Q: What does PBE+D3(BJ) give for WMoP2I2 (P-6m2) (at 8 GPa)?
A: The DOS near EF (about ±0.2 eV) is 0.470 states/eV per atom.

Q: What does MS2 give for Ba3Al2In2 (Immm, No. 71)?
A: The DOS near EF (about ±0.2 eV) is 1.049 states/eV per atom.

Task: estimate the HSE06@PBE result for α-LiAlO2 (R-3m) (+2.4% uniaxial strain along [1-100], other dimensions held).
Answer: calculated smallest valence-to-conduction band gap at the same k-point 7.678 eV

Q: What does DFT (PBEsol) give for an isolated sheet of Hg3Ga3Se2STe3?
A: The ⟨dNN⟩ is 2.545 Å, the out-of-plane distance between the outermost atoms is 5.817 Å, the length of lattice vector a is 6.287 Å and the mean distance between the mercury site and the 4 closest atoms is 2.849 Å.

Q: What does PBE+D3(BJ) give for defect chalcopyrite HgGa2Se4 (-2% biaxial strain in the (110) plane)?
A: The CBM effective mass is 0.11 m₀.

Task: estimate the PET-OMat-S (machine-learned potential) result for ordered Sn0.2Ge0.8Se0.4Te0.6 (I4mm, No. 107).
Answer: atomic volume 27.5 A^3/atom

Q: What does DFT (PBE) give for CaZrPd2Pb (Cmmm) (at 2 GPa) (remark: doubtful: the k-mesh, or the interpolation on it, may be too coarse)?
A: The DOS near EF (about ±0.2 eV) is 0.507 states/eV per atom.

Measurements on unstrained SiO2 (P6222) find a volume of 13.23 Å³/atom (diffraction).
Q: What does PET-OMat-S (machine-learned potential) give for SiO2 (P6_422, No. 181) (+1.2% uniaxial strain along [1-100])?
A: The atomic volume is 14.1 A^3/atom.

Q: What does DFT (PBEsol) give for Ti6GaAs (P-6m2, No. 187) (-1% biaxial strain in the (0001) plane)?
A: The length of lattice vector a is 5.551 Å, the unit-cell parameter c is 4.591 Å, the ρ is 5.854 g/cm3, the ⟨dNN⟩ is 2.743 Å, the d_min(Ga–first shell) is 2.776 Å and the longest Ga bond length in the first coordination shell is 2.790 Å.

Q: What does SevenNet-l3i5 (machine-learned potential) give for VWO5 (Cc, No. 9)?
A: The atomic volume is 11.7 A^3/atom.

Task: estimate the SevenNet-l3i5 (machine-learned potential) result for ordered Ba0.5Sr0.5TiO3 (Amm2, No. 38).
Answer: formation energy from the elements -3.11 eV atom⁻¹

Q: What does DFT (PBEsol) give for LaBiAl2O6 (Imm2, No. 44)?
A: The formation energy from the elements is -2.76 eV atom⁻¹.

Q: What does PBE+U give for Y2RuAlO6 (Fm-3m, No. 225) (at 20 GPa)?
A: The DOS near EF (about ±0.2 eV) is 0.343 states/eV per atom.

Q: What does DFT (PBE) give for ordered CdSe0.5Te0.5 (P3m1, No. 156)?
A: The G_Hill is 13.28 GPa, the modulus of elasticity (Hill average) is 35.74 GPa, the elastic constant C11 is 57.09 GPa, the elastic constant C12 is 31.31 GPa, the elastic constant C13 is 25.76 GPa and the elastic constant C33 is 66.50 GPa.

Q: What does TPSS give for KMgYN2 (P-4m2) (at 3 GPa)?
A: The atomic volume is 20.5 A^3/atom.

Task: estimate the DFT (PBEsol) result for ordered In0.4Al0.6P0.8As0.2 (R3m, No. 160) (on the lattice of Ga2Al3P4As).
Answer: lowest optical-branch frequency at the BZ center (negative for an imaginary mode) 35.17 cm⁻¹, mean clamped-ion dielectric constant 9.191, n_avg (long-wavelength limit, mean over directions) 3.032 and ne − no 0.043

Q: What does DFT (PBEsol) give for YInGaN3 (C2/m, No. 12) (at 6 GPa)?
A: The hole effective mass mh* harmonically averaged over directions is 0.631 m₀.

Task: estimate the DFT (PBE) result for InGaAlP3 (P3m1, No. 156) (+1.5% shear strain between [0001] and [11-20]).
Answer: ⟨dNN⟩ 2.406 Å, d_min(In–first shell) 2.504 Å and longest In bond length in the first coordination shell 2.578 Å

Task: estimate the PBE+D3(BJ) result for SnCdO2 (P4mm, No. 99).
Answer: ρ 6.550 g/cm3, ⟨dNN⟩ 2.214 Å, length of lattice vector a 3.950 Å, unit-cell parameter c 4.276 Å and mean distance between the cadmium site and the 4 closest atoms 2.239 Å

Q: What does DFT (PBE) give for CaCu2O2 (I4_1/amd, No. 141) (+2% biaxial strain in the (001) plane) (remark: doubtful)?
A: The perpendicular strain ε⊥ along the (001) normal is -1.357 %.

Task: estimate the DFT (PBEsol) result for Sn2CdS3 (P-3m1, No. 164) (remark: doubtful: the gap is so narrow that the bands may be crossed or inverted).
Answer: calculated smallest valence-to-conduction band gap at the same k-point 0.076 eV

Q: What does DFT (PBEsol) give for Hf2TiSiO8 (I-4m2, No. 119) (+2.4% shear strain between [110] and [001])?
A: The CBM effective mass is 1.68 m₀.

Task: estimate the r2SCAN meta-GGA result for GaAlAsSb (P3m1).
Answer: lowest optical-branch frequency at the BZ center (negative for an imaginary mode) 53.33 cm⁻¹

Q: What does DFT (PBEsol) give for ordered YAl0.5Ga0.5O3 (R3, No. 146) (remark: doubtful)?
A: The hole effective mass mh* harmonically averaged over directions is 1.099 m₀.